formula  symmetry  system  method  remark  highest phonon wavenumber at q = 0 (without LO–TO splitting) [cm^-1]  measured
YAgZnAl2  I4mm  constrained to the YCuZnAl2 lattice  PBEsol  without LO-TO splitting  342  -
VMoSe3Te  P3m1  -  rVV10  without LO-TO splitting  314  -
WMoVCrC2  P4mm  -  HSE06  without LO-TO splitting  654  -
Pd5Sn  C2/m  -1.5% (010) biaxial strain  PBEsol  without LO-TO splitting  222  -
hexagonal CdTe  -  uniaxially strained by +1% along [0001]  optB88-vdW  without LO-TO splitting  138  unstrained CdTe (F-43m): highest zone-centre phonon 141 cm⁻¹ (Raman scattering)
Heusler FeCo2Ge  Fm-3m  -  SevenNet-0 (machine-learned potential)  without LO-TO splitting  214  -
Cs4BeSb2  R-3m  constrained to the Cs4BeAs2 lattice  PBEsol  without LO-TO splitting  784  -
Ca3Cd2Cu2As4  P-3m1  constrained to the Ca3Mg2Cu2As4 lattice  PET-OMAD-S (machine-learned potential)  without LO-TO splitting  235  -
W2HfSi2C5  P3m1  -  PET-MAD-S 1.6 (machine-learned potential)  without LO-TO splitting  835  -
CuAlF5  Immm  -  MACE-MPA-0 (machine-learned potential)  without LO-TO splitting  657  -
InGa3Al2P6  Cm  -  HSE06  without LO-TO splitting  447  -
Sr2RuBO6  Fm-3m  -  SevenNet-0 (machine-learned potential)  not the ground state; without LO-TO splitting  799  -
Mg3AlB8  P6/mmm  -  PET-OMAD-S (machine-learned potential)  without LO-TO splitting  833  -
HgBiAs  R3m  -  PBEsol  without LO-TO splitting  163  -
FeAu  P4/nmm  -  r2SCAN  without LO-TO splitting  221  -
CsCu2Cl2I  P21/m  -  r2SCAN  without LO-TO splitting  234  -